We ran PBEsol on a neutral Sn vacancy in Mg3CdSn2O8 [C2/m] (28-atom cell, from the pure elements) and found that its formation energy is 10.2 eV.
We ran r²SCAN on a neutral vacant C site in Ti₃PtC₂ [P6₃/mmc] (48-atom cell, from the pure elements) and found that its formation energy is 2.3 eV.
We ran rev-vdW-DF2 on ScGeSbSe₄ [R3m] and found that its mean density of states in a window of roughly ±0.4 eV centred on EF is 0.170 states/eV per atom.
When Mo₄AsP₃ [Pm] is calculated with r²SCAN, the average distance from As to its 8 nearest neighbors is 2.644 Å and the average distance from P to its 8 nearest neighbors is 2.598 Å.
We ran rVV10 on a substitutional Bi impurity at the Te site (site 1 of 2) in Al₂Te₂BrI [Cm] (1 in 12) (remark: doubtful) and found that its substitution energy is 1.9 eV.
We ran HSE06 on Ta₂MoCo₉ [P4/mmm] and found that its mean density of states in a window of roughly ±0.4 eV centred on EF is 0.482 states/eV per atom.
We ran HSEsol on the (110) surface of Ti2MoCu [Fm-3m] (6.5 Å film) (remark: doubtful: it includes the strain energy of another functional's geometry) and found that its specific surface energy is 2.4 J/m^2.
When ZrTi6N7 [I4/mmm] is calculated with r²SCAN, the mean density of states in a window of roughly ±0.4 eV centred on EF is 0.415 states/eV per atom.
When a neutral Y vacancy in Y3PdAuAgIn3 [P3] (27-atom cell) is calculated with PBEsol (remark: doubtful), the mean density of states in a window of roughly ±0.4 eV centred on EF is 0.525 states/eV per atom.
When the (10-10) surface of CaZnSn [P63mc] (16.0 Å film) is calculated with r²SCAN, the mean distance to the closest neighbouring atom is 2.836 Å, the film thickness t from the outermost nuclear positions is 15.02 Å and the shortest nearest-neighbor distance is 2.652 Å.
We ran HSE06 on a neutral vacant In site (site 4 of 5) in Ba₂AgIn₇ [P4̄m2] (30-atom cell) (remark: doubtful: a label or description may not fit the structure that was computed) and found that its mean density of states in a window of roughly ±0.4 eV centred on EF is 0.368 states/eV per atom.
We ran MS-PBEl on In₄Ga₃AlSe₈ [P4̄2m] and found that its mean density of states in a window of roughly ±0.4 eV centred on EF is 0.131 states/eV per atom.
When TaTcIrAl [F4̄3m] is calculated with PBEsol, the bulk elastic modulus is 266 GPa.
We ran rVV10 on a free-standing 2D crystal of CaMgP₂Se₆ [R3] (4 layers) and found that its hole effective mass (harmonic mean over directions) is 0.807 m_e.
When a neutral vacant Se site (site 2 of 6) in Sn₅S₄Se₆ [P3m1] (45-atom cell) is calculated with HSE06+D3, the theoretical largest energy gap near the Fermi level is 1.016 eV and the theoretical HOMO-LUMO gap is 1.016 eV. Measurements on undoped SnS0.8Se1.2 (alloy, P-3m1) find an optical gap of 1.53 eV (300 K, piezoreflectance).
When the (100) surface of Au₅Ag₄ [I4/mmm] (4.3 Å film) is calculated with HSE06, the theoretical band-gap energy is 0.0 eV.
We ran r2SCAN+D3(BJ) on neutral antisite As on the Nb sublattice in BaNbAs [P4/nmm] (24-atom cell) and found that its mean density of states in a window of roughly ±0.4 eV centred on EF is 0.469 states/eV per atom.
When a neutral Cu vacancy (site 2 of 3) in Cu4Te2S [P21/m] (28-atom cell, from the pure elements) is calculated with SG4 (remark: doubtful: it includes the strain energy of another functional's geometry), the formation energy is 0.6 eV.
When the (100) surface of BaCuBiAs [P4/nmm] (10.9 Å film) is calculated with HSE06, the theoretical band-gap energy is 0.0 eV.
We ran PBEsol on MgPdGa [Pnma] and found that its formation energy per atom is -0.6 eV atom⁻¹.
When a neutral vacant Cu site (4-fold site) in Sr₂PdCu₃Sn₄ [P4̄m2] (30-atom cell) is calculated with PBEsol, the mean density of states in a window of roughly ±0.4 eV centred on EF is 0.464 states/eV per atom.
We ran SevenNet-l3i5 (machine-learned potential) on a neutral vacant O site (site 4 of 5) in La₃Ti₄O₁₂ [Amm2] (38-atom cell, from the pure elements) and found that its formation energy is 5.7 eV.
We ran SevenNet-0 (machine-learned potential) on ScSeS [P-1] and found that its bulk elastic modulus is 44 GPa.
When the (001) surface of NiSbTe [P2₁3] (12.5 Å film) is calculated with PBEsol, the mean density of states in a window of roughly ±0.2 eV centred on EF is 0.480 states/eV per atom.